First-principles data

Compound  Symmetry  System  Functional  Remark  Workfunction [eV]  observed
La5 P1 Se4(100) slab  I4/mmm, no. 139  slab thickness = 8.5 Å  HSE06  -  2.36  -
Pt6Cu5Al  Cmmm  (010) surface, 11.7 Å film  r2SCAN+SOC  -  5.09  -
TiTe2  R-3m  sheet, 4 layers  mBEEF  -  5.13  TiTe2 (1T-CdI2 type, P-3m1): work function 5.5 eV ((001) face, very-low-energy electron diffraction)
Ca2 Pd6 Sb1(100) slab  C2/m, no. 12  slab thickness = 19.0 Å  HSE06  -  3.82  -
Ag4 Zr1  -  thin (001)-oriented layer, ~14 Å thick ({110} of the parent cubic lattice)  HSE12+SOC  -  3.36  -
Ru5Pt4  I4/mmm  (100) surface, 8.1 Å film  HSE06  -  4.63  -
1T-NbTe2  -  two-dimensional crystal, N = 2 layers  LDA  -  4.86  -
Hf2 In1 Mn1(110) slab  P4/mmm, no. 123  slab thickness = 8.9 Å  r2SCAN  -  4.45  -
Zr3Al2  P42/mnm  (100) surface, 11.4 Å film  r2SCAN  -  3.61  -
Hf6 N1 Zr2(111) slab  Fm-3m, no. 225  slab thickness = 10.3 Å  HSE06  -  4.67  -
Cu1 V3(010) slab  Cmmm, no. 65  slab thickness = 3.9 Å  HISS  -  4.17  -
ordered Si0.5Sn0.5(001) slab  Fmmm, no. 69  H-passivated thin film, t = 21.9 Å  r2SCAN  -  4.04  -
La2 Sb1(100) slab  I4/mmm, no. 139  slab thickness = 4.6 Å  WC  -  1.94  -
MnGeS4  C2/m  sheet, 2 layers  r2SCAN  -  6.43  -
Ni6 Ti7(10-11) slab  R-3m, no. 166  slab thickness = 4.1 Å  PBEsol  -  4.09  -
Ca1 P1 Pd2 Si1(100) slab  I4mm, no. 107  slab thickness = 6.2 Å  LDA  -  4.29  -
Ni4Cu4Zn  I4/mmm  (001) surface, 5.3 Å film  HSE06  -  4.79  -
fcc Pd(111) slab  -  slab thickness = 17.9 Å  optB88-vdW  -  5.36  work function 5.55 eV ((111) face)
Fe3 Ga1 Ta2(10-10) slab  P6_3/mmc, no. 194  slab thickness = 4.2 Å  HSEsol  -  4.24  -
Ni3Ga2Al  P4/mmm  (110) surface, 4.0 Å film  PBEsol  -  4.87  -
HfSTe  P3m1  sheet, 2 layers  rVV10  -  4.75  -
C1 Se1 Ta2 Te1  P3m1, no. 156  two-dimensional crystal, 1L  HSE06+D3(BJ)  doubtful  5.03  -
Ga1 Mg1 Ru1(100) slab  Amm2, no. 38  slab thickness = 14.7 Å  HISS  -  4.18  -
Ir1 Pd3 Pt4(100) slab  I4/mmm, no. 139  slab thickness = 5.8 Å  HSE06  -  5.44  -
O1 Sc2 Zr1(10-10) slab  P6_3/mmc, no. 194  slab thickness = 13.6 Å  LDA  -  3.13  -
YSc2N  R-3m  (11-20) surface, 8.1 Å film  r2SCAN+D3(BJ)+SOC  -  3.11  -
Ga1 Li1 Pt1 Zr1(110) slab  F-43m, no. 216  slab thickness = 8.9 Å  r2SCAN  -  3.11  -
CoNi2Te2  Ibam  (010) surface, 15.5 Å film  HISS  -  4.74  -
Cu2 O1 Ti3(001) slab  P4_132, no. 213  slab thickness = 5.0 Å  r2SCAN+rVV10  -  3.93  -
Ba2 O4 Sc1(100) slab  I4/mmm, no. 139  slab thickness = 6.2 Å  HSE03  -  4.86  -
Ag2 Pt3(10-10) slab  P-3m1, no. 164  slab thickness = 9.5 Å  r2SCAN  -  4.76  -
In3Sn  I4/mmm  (100) surface, 7.0 Å film  HISS  -  4.32  -